Calculated properties

Task: estimate the PBE+U result for CrCaSi2O7 (space group Cmcm, No. 63).
Answer: theoretical gap between filled and empty bands at the mesh's k-points, which can be wider than the band gap (0 if under 0.1 eV) 0.77 eV

Task: estimate the PBE+U result for Ag2Fe5Na6O10 (space group P1, No. 1).
Answer: volume 14.2 Å³/atom

Q: What does DFT (PBEsol) give for an isolated sheet of zirconium diselenide (uniaxially strained by +2.4% along a shortest lattice vector, transverse dimensions unchanged)?
A: The energy relative to the unstrained cell is 4.577 meV/atom and the uniaxial stress, positive in tension is 1.525 N/m.

Q: What does PET-OMat-S (machine-learned potential) give for Mo4Re (space group C2/m) (-0.5% biaxial strain in the (001) plane)?
A: The energy relative to the unstrained cell is 1.004 meV/atom and the mean in-plane stress, positive in tension is -2.069 GPa.

Q: What does DFT (PBE) give for NiRuGeSi (space group P4mm, No. 99)?
A: The density of states within about 0.2 eV of the Fermi level is 0.362 states/eV per atom and the mean Fermi velocity is 4.732 10⁵ m/s.

Task: estimate the DFT (PBEsol) result for Pt2MoSi3 (space group Pmc21, No. 26).
Answer: longest distance from Mo to its first shell of neighbours 2.914 Å

Q: What does r2SCAN meta-GGA give for Pb2STe (space group Pmm2) (+3% biaxial strain in the (100) plane, other dimensions held)?
A: The mean distance to the nearest neighbour is 2.980 Å, the shortest distance from S to its first shell of neighbours is 2.823 Å and the longest distance from S to its first shell of neighbours is 3.713 Å.

Q: What does DFT (PBE) give for InSc3N4 (space group Pm-3m, No. 221) (-2.4% equibiaxial strain in (001))?
A: The lowest optical phonon at the zone centre (negative if imaginary) is 128.5 cm⁻¹.

Q: What does DFT (PBEsol) give for STO (space group Imma, No. 74) (-1% [100] uniaxial strain)?
A: The volume is 11.8 Å³/atom.
Experiment gives unstrained SrTiO3 (Pm-3m) a volume of 11.91 Å³/atom (diffraction).

Q: What does r2SCAN meta-GGA give for Nb3CN2 (space group C2/m) (+1.2% uniaxial strain along [001])?
A: The volume is 11.0 Å³/atom.

Task: estimate the DFT (PBE) result for MoNi (space group P4/mmm, No. 123).
Answer: resistivity times mean free path, ρλ (in the basal plane) 4.893 10⁻¹⁶ Ω m² and resistivity times mean free path, ρλ (along c) 7.536 10⁻¹⁶ Ω m²

Q: What does r2SCAN meta-GGA give for Rb2NaCrF6 (space group Fm-3m)?
A: The largest spin moment on one atom is 2.855 μB.

Task: estimate the DFT (PBEsol) result for Al2ScLaO6 (space group P4/mmm, No. 123).
Answer: theoretical band gap 1.94 eV

Q: What does DFT (PBE) give for Y4PSe3 (space group Pm-3m, No. 221)?
A: The density of states within about 0.2 eV of the Fermi level is 0.400 states/eV per atom, the shear modulus (Hill average) is 44.09 GPa, the Young's modulus (Hill average) is 112.2 GPa, the elastic constant C11 is 197.2 GPa, the elastic constant C12 is 24.67 GPa and the elastic constant C44 is 27.14 GPa.

Task: estimate the WC result for Ni2PtPd (space group R-3m, No. 166).
Answer: density of states within about 0.2 eV of the Fermi level 1.567 states/eV per atom, mean Fermi velocity 2.847 10⁵ m/s, spin polarisation near the Fermi level -72.51 % and largest spin moment on one atom 0.817 μB

Task: estimate the DFT (PBEsol) result for CsCl-type AgLi (space group Pm-3m).
Answer: volume 15.1 Å³/atom
When it is measured, the volume is 15.90 Å³/atom (diffraction).